First-principles data

At the DFT (LDA) level, S$_3$SeSn$_2$ [Cm, monoclinic] shows a calculated largest E$_g$ near the Fermi energy of 0.908 eV and a calculated gap between the highest occupied and lowest unoccupied levels of 0.908 eV.
At the DFT (LDA) level, Sb substituting for Te (4-fold site) in a sheet of LaTe3 (1 in 24) (remark: doubtful) shows a vacuum work function of 5.72 eV.
At the HSE03 level, La$_4$N$_2$S$_3$ [Pnnm, orthorhombic] shows a calculated band-gap energy of 1.78 eV.
At the PET-OMAD-S (machine-learned potential) level, CuPt-ordered AsIn$_2$Sb shows an atomic volume of 31.4 Å³ per atom.
According to WC, a substitutional In impurity at the Al site (site 2 of 2) in Al$_4$CaSi$_4$Sr [P2/m, monoclinic] (25% In) has an electronic density of states near the Fermi level (within about 0.4 eV) of 0.145 states/eV per atom.
At the DFT-PBEsol level, a (110)-oriented Al$_2$AsP surface [Pmn2$_1$, orthorhombic] (3.4 Å film) shows an E$_{vac}$ − E$_{CBM}$ of 3.19 eV.
According to HSE06@PBE, a (100)-oriented monoclinic AlGaO$_3$ surface (17.7 Å film) has a calculated band-gap energy of 5.04 eV. In the lab, AlGaO3 (alloy, R-3c) shows a band gap of 6.45 eV (film, XPS energy-loss onset).
At the PBE+D3 level, a neutral Ga interstitial in InGa2AlSe6 [R3] (30-atom cell, from the pure elements) (remark: doubtful: it includes the strain energy of another functional's geometry) shows an energy of formation of -0.29 eV.
At the DFT-PBEsol level, a substitutional B impurity at the C site (site 1 of 2) in tantalum carbide (TaC) [P6$_3$mc, hexagonal] (1 in 16) (remark: doubtful: it includes the strain energy of another functional's geometry) shows a substitution energy E$_{sub}$ of 1.14 eV.
According to DFT-PBEsol, orthorhombic germanium selenide has a calculated band-gap energy of 0.57 eV. As measured, it has a band gap of 1.1 eV (orthorhombic distorted rocksalt).
At the SCAN level, a (001)-oriented B1 magnesium oxide surface (17.0 Å film) shows an E$_{vac}$ − E$_{VBM}$ of 5.51 eV. As measured, MgO (Fm-3m) has an ionisation energy of 9.1 eV (UPS).
According to optB88-vdW, an isolated sheet of beta-gallium(II) sulfide [P6$_3$/mmc, hexagonal] (1 layer) has a calculated band-gap energy of 2.66 eV. Experimentally, GaS (beta-GaS, hexagonal layered, P63/mmc) has a band gap of 2.44 eV (few layers, 10.3 nm, spectroscopic imaging ellipsometry).
According to DFT-PBEsol, Mg$_3$S$_5$SeZn$_3$ [P3m1, trigonal] has an a of 3.918 Å and a unit-cell parameter c of 19.31 Å.
At the DFT-PBEsol level, S$_4$TiZr [Pc, monoclinic] shows a calculated band-gap energy of 0.48 eV.
According to DFT-r2SCAN, a neutral Ta monovacancy in KTO (KTaO$_3$) [P4/mmm, tetragonal] (under -1% of biaxial strain in the (001) plane, 30-atom cell, from the pure elements) (remark: doubtful: it includes the strain energy of another functional's geometry) has an energy of formation of 19.43 eV.
At the DFT-PBEsol level, a (010)-oriented As$_4$Ga$_5$Sb surface [Imm2, orthorhombic] (10.2 Å film) shows an E$_{vac}$ − E$_{VBM}$ of 4.62 eV.
At the DFT (LDA) level, GeHfO$_8$SiSn [Pm, monoclinic] shows a CBM effective mass of 0.33 m0.
At the DFT-PBEsol level, zirconium dioxide (ZrO$_2$) [P4$_2$/nmc, tetragonal] shows an atomic volume of 11.1 Å³ per atom. In the lab, ZrO2 (P42/nmc) shows a volume of 11.16 Å³/atom (diffraction).
According to DFT-PBEsol, MoPd$_2$Si$_4$Ti [P4/mmm, tetragonal] has an electronic density of states near the Fermi level (within about 0.4 eV) of 0.499 states/eV per atom.
According to DFT-PBEsol, a (110)-oriented BC$_2$P surface [P222$_1$, orthorhombic] (5.7 Å film) has an E$_{vac}$ − E$_{VBM}$ of 4.79 eV.
At the rev-vdW-DF2 level, a sheet of MnNi2Cl6 [C2/m] (2 layers) shows an E$_{vac}$ − E$_{VBM}$ of 6.27 eV.
According to DFT-PBE, the (0001) surface of beta-Sn3N4 [P63/m] (5.2 Å film) has an average nearest-neighbour interatomic distance of 2.024 Å, a film thickness measured between the outermost atomic centers of 4.684 Å and a closest atom–atom distance of 1.958 Å.
At the HSE06+D3(BJ)-ATM level, AlGa$_4$N$_6$Sc [Cm, monoclinic] shows a calculated largest E$_g$ near the Fermi energy of 3.639 eV and a calculated gap between the highest occupied and lowest unoccupied levels of 3.639 eV.
At the DFT (LDA) level, a substitutional Au impurity at the Pt site in PtTe [R$\bar{3}$m, rhombohedral] (1 in 14) shows an electronic density of states near the Fermi level (within about 0.4 eV) of 0.454 states/eV per atom.